DFT results

formula, space group, system, expt., functional, remark, result
CoPdGe2, P21/c, 2 + 2 superlattice, -, GGA-PBEsol, -, atomic volume 14.2 Å^3/atom
N1 Ta2 Zr1, P4/nmm, -, -, PET-OMat-S (machine-learned potential), -, atomic volume 15.5 Å^3/atom
Hg1 Se2 Sn1, -, 2D sheet, -, DFT-LDA, doubtful, ionization potential (IP) 4.71 eV
Nb1 S1 Se1, C2/m, -, -, HSE06+D3(BJ), -, calculated Eg 0.00 eV
wurtzite InP, P63mc, -, InP (F-43m): bulk modulus = 71.1 GPa, DFT-LDA, -, bulk modulus K 72 GPa
Ag1 Co4 Cu1, P4/mmm, superlattice with 1/1 periodicity, -, WC, -, DOS near EF (about ±0.4 eV) 0.935 states/eV per atom; spin polarisation near the Fermi level -57.25 %; highest spin magnetic moment among all atomic sites 1.619 Bohr magnetons; MCA energy (positive for easy-axis anisotropy) -0.052 meV/atom; magnetocrystalline anisotropy energy density (positive for an easy axis) -0.712 MJ/m³; local orbital moment on the most magnetic species 0.076 Bohr magnetons
Zr2SnPt, C2/m, 2 + 2 superlattice, -, GGA-PBEsol, -, atomic volume 20.7 Å^3/atom
Ga1 In1 S2 Sc4, P-3m1, superlattice with 2/2 periodicity, -, r2SCAN meta-GGA, -, ρ 4.397 g/cm^3; average distance from each atom to its closest neighbor 2.664 Å; lattice constant a 3.569 Å; lattice parameter c 29.33 Å; average bond length from In to its 6 closest atoms 3.081 Å; average bond length from Ga to its 6 closest atoms 2.873 Å
ordered Ru2Si0.5Ge0.5, P21/c, superlattice with 2/2 periodicity, -, MACE-MPA-0 (machine-learned potential), -, Hill-averaged shear modulus GH 98.30 GPa; polycrystalline Young's modulus (Hill) 265.1 GPa; isotropic Poisson ratio (VRH) 0.349; polycrystalline longitudinal elastic wave velocity vl 6.419 km s⁻¹; vt (polycrystal) 3.094 km s⁻¹; Debye temperature ΘD from the average sound velocity 433.7 K
ordered In0.5Ga0.5P, Cmmm, superlattice with 3/3 periodicity, In0.5Ga0.5P (phase not stated): band gap = 1.8 eV, SCAN0, -, calculated Eg 2.70 eV
Ag2 As1 Ba1 Sb1, I4mm, superlattice with 1/1 periodicity, -, MACE-MPA-0 (machine-learned potential), -, frequency of the highest optical mode at Γ in the computed cell 155.1 1/cm
NpAl2, P6/mmm, -, -, MACE-MPA-0 (machine-learned potential), -, elastic stiffness c44 68.30 GPa; frequency of the highest optical mode at Γ in the computed cell 261.5 1/cm; isotropic Poisson ratio (VRH) 0.171; polycrystalline longitudinal elastic wave velocity vl 3.597 km s⁻¹; vt (polycrystal) 2.266 km s⁻¹; Debye temperature ΘD from the average sound velocity 280.2 K
Ir1 Mo2 Pt5, Amm2, -, -, r2SCAN meta-GGA, -, heat of formation -0.24 eV per atom
Cd1 Nb2 Ti1, P42/mmc, -, -, HSE06 hybrid DFT, -, calculated Eg 0.00 eV
Al2 Ge1 Mn1, P63/mmc, -, -, r2SCAN meta-GGA, -, heat of formation -0.05 eV per atom
Zn2SeS, P4/nmm, 2 + 2 superlattice, -, r2SCAN meta-GGA, -, DOS near EF (about ±0.4 eV) 0.203 states/eV per atom